First-principles data

At the DFT (LDA) level, In8WSSe6 (P3m1) shows a DOS near EF (about ±0.4 eV) of 0.324 states/eV per atom.
At the MACE-MPA-0 (machine-learned potential) level, Ag3Fe (Fm-3m) shows an elastic tensor component C11 of 89.81 GPa, an elastic tensor component C12 of 97.93 GPa and an elastic tensor component C44 of 61.96 GPa.
According to PBE+D4, InGa3S4 (P3m1) has a computed VBM–CBM gap of 1.28 eV.
According to GFN1-xTB (tight binding), SnSi5Ge6 (P-4m2) has a computed VBM–CBM gap of 0.27 eV.
At the DFT-PBEsol level, Mo2Ni (P-3m1) shows a ρ0λ within the basal plane of 4.759 10⁻¹⁶ Ω m² and a ρ0λ along c of 12.75 10⁻¹⁶ Ω m².
In the lab, Pb2V2O7 (P21/c) shows a volume of 14.87 Å³/atom (diffraction). According to PET-MAD-S 1.6 (machine-learned potential), lead pyrovanadate (Fd-3m) has an atomic volume of 12.2 A^3/atom.
At the DFT-PBE level, CsSbP2 (Fd-3m) shows a DOS near EF (about ±0.2 eV) of 0.954 states/eV per atom.
At the TPSS level, a 2D sheet of ordered Mg0.5Cd0.5Cl2 shows an ionization potential of 8.05 eV.
At the optB88-vdW level, wurtzite germanium carbide (from an initial WZ structure) shows an E − E(P3m1) of 4.60 meV atom⁻¹.
When unstrained AgZn (phase not stated) is measured, the band gap is 0 eV (metallic, no gap). According to DFT-PBE, β′-AgZn (Pm-3m) ((001) in-plane biaxial strain of +2%, no out-of-plane cell relaxation) has a computed VBM–CBM gap of 0.00 eV.
Experiment gives Si0.5Ge0.5 (diamond-type random alloy, Fd-3m) a highest zone-centre phonon of 490 cm⁻¹ (film, 300 K, Raman scattering). According to Tersoff (force field), SiGe (Pmma) (+2% biaxial strain in the (010) plane) (remark: without LO-TO splitting) has a maximum zone-center phonon frequency (no LO-TO splitting) of 480 cm⁻¹.
According to RPBE, ScRu (Pm-3m) (fixed ScPt cell) has an elastic tensor component C44 of 29.01 GPa, an isotropic Poisson ratio (VRH) of 0.317, a longitudinal wave velocity of the polycrystalline aggregate of 4.660 km s⁻¹, a polycrystalline shear wave velocity of 2.411 km s⁻¹ and a Debye temperature ΘD from the average sound velocity of 304.3 K.
At the DFT-PBE level, FeCo2Ni (P4/mmm) (+2% axial strain along [100] at fixed cross-section) shows a magnetic moment per atom of 1.56 μB/atom.
According to BLYP, Se2MoO9 (P-3m1) (remark: without LO-TO splitting) has a maximum zone-center phonon frequency (no LO-TO splitting) of 737 cm⁻¹.
At the DFT-PBEsol level, HfTaAlC (P-3m1) (P-3m1 configuration, 17% heteroatomic pairs) (remark: doubtful: it includes the strain energy of another functional's geometry) shows a total energy minus that of the P-3m1 configuration in which 0% of pairs are unlike of -19.81 meV atom⁻¹.
Experiment gives CoPd (Fm-3m) a saturation moment per atom of 1.16 μB (extrapolated to 0 K and infinite field, magnetic induction). At the r2SCAN+rVV10 level, CoPd (P-6m2) shows a magnetic moment per atom of 1.16 μB/atom.
At the DFT (LDA) level, TiSiC2 (R3m) (uniaxial strain ε = +2% along [0001]) shows a computed minimum direct band gap of 1.257 eV.
At the PBE0@PBE level, BeCd4Zn3Te8 (Pm) (-2% (100) biaxial strain) shows a computed minimum direct band gap of 2.688 eV.
At the DFT-PBE level, LiAgF2 (Pmn21) shows an a-axis length of 3.133 Å, a length of lattice vector b of 6.800 Å, a lattice parameter c of 5.081 Å, a D_calc of 4.688 g/cm^3 and an average nearest-neighbor distance of 1.985 Å.
At the HSE06@PBE level, a 2D sheet of yttrium sulfide (fixed Y2Se3 cell) shows an ionization potential of 7.56 eV.
At the DFT (LDA) level, Ga2Al2N3Sb (Pm) (-0.75% biaxial strain in the (001) plane) shows a DOS near EF (about ±0.2 eV) of 0.097 states/eV per atom, an energy difference ΔE with respect to the unstrained lattice of 1.308 meV atom⁻¹ and an average in-plane normal stress (+ tensile, − compressive) of -2.008 GPa.
At the PBE+U level, BaCrNO5 (Cm) shows a magnetic moment per atom of 0.38 μB/atom.
According to DFT-PBEsol, LiMg14SbO16 (P4/mmm) (-0.75% biaxial strain in the (110) plane) has an atomic volume of 9.7 A^3/atom.
At the PBE+U level, La3GdO4Cl4 (Pmm2) shows an a-axis length of 4.092 Å, a length of lattice vector b of 8.184 Å and a lattice parameter c of 6.942 Å.